Simulation summary

r2SCAN+rVV10 gives alpha-Zn2V2O7 [C2/c] (uniaxial strain ∥ [001]: -1.5%) a computed band gap of 2.69 eV.
DD-PBE0 predicts that 2H-YCuO2 [P63/mmc] ((0001) biaxial strain, ε = +0.5%) has a computed band gap of 4.38 eV. Experimentally, unstrained YCuO2 (phase not stated) has an optical gap of 3.5 eV.
TASK gives tetragonal Nb4N5 (niobium nitride) [I4/m] ((001) biaxial strain, ε = +1.6%) a computed band gap of 0.00 eV.
r2SCAN predicts that cubic CaY2O4 (calcium yttrium oxide) [Fd-3m] has a computed band gap of 4.80 eV.
HSE06 gives tetragonal LaSi2TaO8 [I-4] a computed band gap of 4.68 eV.
PBEsol predicts that tetragonal SnMo2CGe2 [I-4m2] has a computed band gap of 0.00 eV.
M06-2X gives trigonal Hg3SSe2 [P3m1] (same cell size and shape as Cd3SSe2) a computed band gap of 2.47 eV.
LDA gives cubic perovskite CaSnO3 [Pm-3m] a computed band gap of 1.99 eV. As measured, CaSnO3 (Pnma) has an optical gap of 4.44 eV (at an unstated temperature).